PBEsol+SOC gives MoTlF6 (space group R-3) (remark: doubtful: so small a gap may close between the k-points) a theoretical E_gap of 0.0 eV.
DFT-HSE06 gives KScSiSe2S2 (space group P2_1) a theoretical E_gap of 3.0 eV.
DFT-HSE06 gives Y3GaO6 (space group Cmc2_1) (under 2.5 GPa pressure) a theoretical E_gap of 5.5 eV. Experiment gives Y3GaO6 (Cmc21) at ambient pressure a band gap of 5.49 eV (powder, UV-visible absorption).
r2SCAN+D4 predicts that BiNS2F6 (space group Cmmm) has a theoretical E_gap of 2.4 eV.
DFT-r2SCAN gives Hf4NbC5 (space group I4/m) a theoretical E_gap of 0.0 eV.
DFT-HSE06 gives Zr2Ta3NbN2 (space group P4mm) (-0.8% isotropic strain within the (001) plane) a theoretical E_gap of 0.0 eV.
B3LYP predicts that PbMgZnSe3 (space group P3m1) has a theoretical E_gap of 2.2 eV.
evGW0@r2SCAN gives GaBAs2 (space group Pmc2_1) a theoretical E_gap of 0.8 eV.
rVV10 gives C6H4Br2O2Se (space group Pc) (at 1 GPa) a theoretical E_gap of 2.5 eV.
DD-RSH-CAM+SOC predicts that CH6N3O4Re (space group P-1) (under 6 GPa pressure) has a theoretical E_gap of 5.9 eV.
DFT-HSE06 gives Ni4Cu5Sn3 (space group P3m1) (fixed Ni4Cu5Al3 cell) a theoretical E_gap of 0.0 eV.
TM predicts that Hf5SSe5Te4 (space group P3m1) has a theoretical E_gap of 0.0 eV.
rev-vdW-DF2 gives KHSe (space group P21/m) (remark: doubtful: it relaxed to a cell whose proportions differ from the given one's by over 8%) a theoretical E_gap of 2.6 eV.
DFT (LDA) predicts that TaNb2Mo8 (space group C2/m) has a theoretical E_gap of 0.0 eV.
EV93 gives yttrium oxytelluride (space group I4/mmm) (+2% isotropic strain within the (110) plane) a theoretical E_gap of 1.1 eV.
DFT-HSE06 gives Ti3Hf3C4 (space group P3m1) a theoretical E_gap of 0.0 eV.